Simulation summary

1. (10-14) NiGeO3 surface [No. 148]: DFT (r2SCAN) surface energy 1.32 J/m²
2. wurtzite SiC: r²SCAN+rVV10 V/N 10.3 Å3/atom; vs experiment: volume = 10.34 Å³/atom (diffraction)
3. YPaO4 [No. 141]: DFT (r2SCAN) calculated energy band gap 3.22 eV
4. (101) KNd(CO3)2 surface [No. 7]: r²SCAN+rVV10 surface energy 0.57 J/m²
5. chalcopyrite CuGaTe2 [No. 122], temperature: 300: DFT (r2SCAN) largest principal value of the r2SCAN BTE lattice thermal conductivity tensor at 300 K 11.77 W/m·K, mean κ_lat at 300 K with no phonon–isotope scattering (r2SCAN phonon BTE) 12.02 W/m·K, τ_4ph⁻¹/τ_tot⁻¹ for heat-carrying modes (r2SCAN-BTE, T = 300 K) 15.0 %, cutoff MFP giving half of the total lattice thermal conductivity at 300 K by the BTE with the r2SCAN meta-GGA 174.5 nm, phononic thermal conductivity κph parallel to the crystallographic a axis at 300 K from the BTE at the r2SCAN level 11.77 W/m·K, lattice contribution to the thermal conductivity along b at 300 K (Boltzmann transport, r2SCAN meta-GGA) 11.77 W/m·K; vs experiment: thermal conductivity = 7.4 W/(m K) (300 K)
6. CaTaN2 [No. 166]: DFT-PBEsol bulk elastic modulus 215 GPa
7. BaCaMgSb2 [Cmc21]: TASK calculated difference between the minimum direct gap and the fundamental gap with the TASK functional 0.23 eV
8. Ca2YAu3 [No. 63]: r²SCAN+rVV10 modulus of rigidity 20 GPa, E-modulus 55 GPa
9. Ir4Cu2B3 [No. 38]: DFT (r2SCAN) net spin moment 0.00 μB/atom
10. (011) Ba2CaUO6 surface [No. 14]: DFT (r2SCAN) surface energy 1.02 J/m²
11. Rb2PaF7 [C2/c]: HSE06, on the structure from r²SCAN electronic contribution to the relative permittivity at the HSE06 level 2.30
12. (110) CuSn4S8 surface [No. 216]: DFT (r2SCAN) workfunction 6.06 eV
13. TlAgS [No. 62]: DFT (r2SCAN) V/N 24.3 Å3/atom
14. Mg6TiO8 [No. 225]: hybrid DFT (HSE06) net spin moment 0.00 μB/atom
15. Zr4GaC2 [Cmcm]: DFT (r2SCAN) ρph(300 K) along the best-conducting direction (r2SCAN) 24.32 μΩ cm
16. (102) Ta5Mo surface [No. 123]: DFT (r2SCAN) surface energy 2.82 J/m²